First-principles data

| Formula | Symmetry | experimental value | Functional | Computed bandgap [eV] |
|---|---|---|---|---|
| radium rhodium copper hydride (RaRhCuH$_6$) | #14 | - | r²SCAN+rVV10 | 0.74 |
| ordered MnTe$_{0.5}$Se$_{0.5}$ | #187 | MnTe0.5Se0.5 (alloy, P63mc): band gap = 2.7 eV (film, UV-visible optical transmission) | HSE06 | 1.56 |